* ZrPt₂Se₃Te₃ (No. 156): rVV10 volume 25.5 Å³ per atom
* HgZn₂Se₃ (No. 5): PBEsol volume 21.9 Å³ per atom
* Sc2AlN3 (C2/m), +2.25% shear strain between [010] and [100]: PET-MAD-S 1.6 (machine-learned potential) lowest optical phonon at the zone centre (negative if imaginary) 83.88 cm⁻¹
* fct iron platinum: r²SCAN (remark: without LO-TO splitting) highest zone-center phonon frequency 240 cm⁻¹
* BaSiN2 (I-42d), +2.4% biaxial strain in the (110) plane, other dimensions held: BLYP calculated band gap 2.17 eV [experimental value: unstrained BaSiN2 (Cmce): optical gap = 4.1 eV (roughly, at an unstated temperature)]
* In₄Al₂PSb₅ (No. 156), -3% equibiaxial strain in (0001): PET-OMat-S (machine-learned potential) volume 31.2 Å³ per atom
* CaIrCuZn (R3m): PBEsol bulk modulus 70 GPa
* B1 aluminium nitride, +1.2% equibiaxial strain in (001): WC energy relative to the unstrained cell 3.325 meV/atom, mean in-plane stress, positive in tension 5.484 GPa